DFT results

Ge2SiC (space group R3m) (under 12 GPa) was studied in DFT-PBE, where its cell volume per atom equals 14.2 Å3/atom.
Within HSE06@PBE, NbTaNa2O6 (space group R3) ((0001) in-plane biaxial strain of -1%) is found to have a calculated Eg of 4.78 eV.
Within DFT-PBEsol, MoRuN2 (space group R-3m) (under 4 GPa) is found to have a cell volume per atom of 9.5 Å3/atom.
Cd2SSe (space group P-4m2) (-1.5% biaxial strain in the (001) plane) was studied in DFT-PBEsol, where its lattice strain Δd/d0 of the (001) planes equals 2.161 %.
Within DFT-PBE, a nanosheet of SnSe (remark: without LO-TO splitting) is found to have a highest optical phonon frequency at Γ of 154 1/cm.
TaMoSe4 (space group P-3m1) was studied in PET-OMat-S (machine-learned potential) (remark: doubtful: it includes the strain energy of another functional's geometry), where its formation energy from the elements equals -0.71 eV atom⁻¹.
Within DFT-PBEsol, δ-MoN (space group P6_3mc) (+1.5% axial strain in the [0001] direction) is found to have an a-axis length of 5.661 Å, a lattice parameter c of 5.707 Å, a ρ_calc of 9.221 g/cc, a mean nearest-neighbour distance of 2.139 Å, a min. Mo–1NN distance of 2.122 Å and a maximum first-shell Mo–neighbour separation r_max of 2.219 Å. Experimentally, unstrained MoN (hexagonal) has a density of 9.18 g/cm³ (theoretical density). Experimentally, unstrained MoN (hexagonal, N superlattice, P63mc) has a = 5.725, c = 5.608 Å.
Within DFT (LDA), CdSnO2 (space group P4mm) (at 4.5 GPa) (remark: doubtful: the gap is so narrow that the bands may be crossed or inverted) is found to have a calculated minimum direct band gap of 0.922 eV.
ScInO3 (space group P63/mmc) was studied in DFT-PBEsol, where its mh* (harmonic average over directions) equals 1.401 mₑ.
Within DFT (LDA), Ga3PAs2 (space group P3m1) is found to have an effective mass of electrons of 0.05 mₑ.
Within PBE+D4, NaAg2PS4 (space group P-421m) is found to have a cell volume per atom of 22.5 Å3/atom.
Within optB88-vdW, PtHfSiP (space group P4/nmm) is found to have a density of states within about 0.2 eV of the Fermi energy of 0.430 states/eV per atom.
Sb2O3 (space group P-3m1) was studied in AM05, where its calculated minimum direct band gap equals 0.691 eV. In the lab, Sb2O3 (Pccn) shows an optical gap of 3.32 eV (taking the transition as direct, at an unstated temperature, by diffuse reflectance, on a powder).
Al2CdO4 (space group Fd-3m) (with the lattice vectors of CdGa2O4) was studied in DFT-PBEsol, where its effective mass of electrons equals 0.26 mₑ.
Pt3Cu5 (space group P-6m2) was studied in SevenNet-0 (machine-learned potential), where its lowest zone-centre optic mode frequency (negative when imaginary) equals -46.94 1/cm.
Within DFT-PBEsol, Sn4ZnCdO10 (space group Amm2) is found to have a formation energy from the elements of -1.58 eV atom⁻¹.